GeSi2N4 [P21/m], -3% biaxial strain in the (001) plane / PBE0@PBE / calculated direct gap Eg,dir 6.031 eV
wurtzite aluminium antimonide, +1.6% (0001) biaxial strain / GW (G0W0@PBE) / calculated direct gap Eg,dir 1.206 eV; vs experiment: unstrained AlSb (zincblende, F-43m): smallest direct gap 2.3 eV (295 K, critical point E0, electroreflectance)
monoclinic hafnium(IV) chloride [P2/c], under +4.5% shear between [010] and [001] / PBE+D3(BJ) / calculated direct gap Eg,dir 3.895 eV
orthorhombic AsNbO4 [Cmmm] / DFT (r2SCAN) / calculated direct gap Eg,dir 0.587 eV
trigonal MgGe2ZnO4 [P3m1] / PBE0@PBE / calculated direct gap Eg,dir 2.423 eV
tetragonal TaGaCaSrO6 [I-4], +1.2% (001) biaxial strain / PBE0@PBE / calculated direct gap Eg,dir 6.794 eV
moly disulfide, 2D sheet / HSE06+SOC / calculated direct gap Eg,dir 2.259 eV
TiHfO4 [Cmmm], on the lattice of GeHfO4 / GW (G0W0@PBEsol) / calculated direct gap Eg,dir 3.994 eV
tetragonal NaBrF [I4/mmm] / DFT (PBEsol) / calculated direct gap Eg,dir 0.992 eV
hexagonal Al2ScN3 [P63mc] / HSEsol / calculated direct gap Eg,dir 4.487 eV
orthorhombic CsHClF [Ima2], -0.5% (010) biaxial strain / DFT (PBEsol) / calculated direct gap Eg,dir 5.205 eV
trigonal Ga2InScO6 [P-3m1] / GW (G0W0@PBEsol) / calculated direct gap Eg,dir 3.840 eV
orthorhombic lead(II) zirconate [Amm2], +3% (100) biaxial strain, out-of-plane dimension fixed / DFT (PBEsol) / calculated direct gap Eg,dir 2.960 eV
tetragonal ordered AlP0.25Sb0.75 [P-4m2], under +4.5% shear between [001] and [110] / GW (G0W0@PBE) / calculated direct gap Eg,dir 1.226 eV
In4Te2SeS [P3m1] / HSEsol / calculated direct gap Eg,dir 0.716 eV
stishovite (silicon(IV) oxide) [P42/mnm] / DFT (PBEsol) / calculated direct gap Eg,dir 5.318 eV; vs experiment: optical gap 8.75 eV (single crystal, 290 K, optical absorption threshold)
rhombohedral ordered InSe0.5S0.5 [R3m], +2.25% (0001) biaxial strain, out-of-plane dimension fixed / HSE06@PBE / calculated direct gap Eg,dir 0.654 eV
tetragonal Pb4AgO4Cl [P4/n], -1.5% (001) biaxial strain / DFT (LDA) / calculated direct gap Eg,dir 2.394 eV
rutile germanium(IV) oxide [P42/mnm], initially in the rutile phase / HSE06@PBE / calculated direct gap Eg,dir 3.154 eV; vs experiment: optical gap 5.35 eV (rutile, direct-allowed transition)
Au3Cu5O4 [C2] / mBJ / calculated direct gap Eg,dir 0.451 eV
monoclinic ordered Hf0.5Zr0.5Cl4 [P2], at 4 GPa / vdW-DF-cx / calculated direct gap Eg,dir 3.087 eV
rhombohedral ordered W0.5Mo0.5S2 [R3m], [1-100] axis strained uniaxially by +0.75% / PBE+D3(BJ) / calculated direct gap Eg,dir 1.526 eV; vs experiment: unstrained W0.5Mo0.5S2 (alloy, P63/mmc): smallest direct gap 1.92 eV (80 K, reflectance)
trigonal Ga2InP3 [P3m1], +1.5% (0001) biaxial strain / DFT (PBEsol) / calculated direct gap Eg,dir 0.848 eV
cubic PbZr3Ba4O12 [Im-3m] / HSE06@PBE / calculated direct gap Eg,dir 4.333 eV